At the a hybrid's calculation of manganese's light (HSE06 ΔSCF on r2SCAN+U's structure, scaled to measurement) level, Mg3ZnS4 [Pm-3m] shows an Eem(Mn²⁺) of 1.473 eV.
According to r2SCAN+U+rVV10, monoclinic F8In2Mn3 [#12] (remark: the magnetic order is undecided) has a maximum local magnetic moment of 4.25 μ_B, a magnetisation μ0M of 0.00 T and an energy of the lowest non-ferromagnetic order relative to the ferromagnetic state of 0.0 meV per magnetic atom.
At the HSE06 level, NaAlSiO4 [P213] shows a computed lowest direct bandgap of 6.41 eV.
According to r2SCAN, orthorhombic AcIn2Mg [#62] has an E_f of -0.51 eV/atom.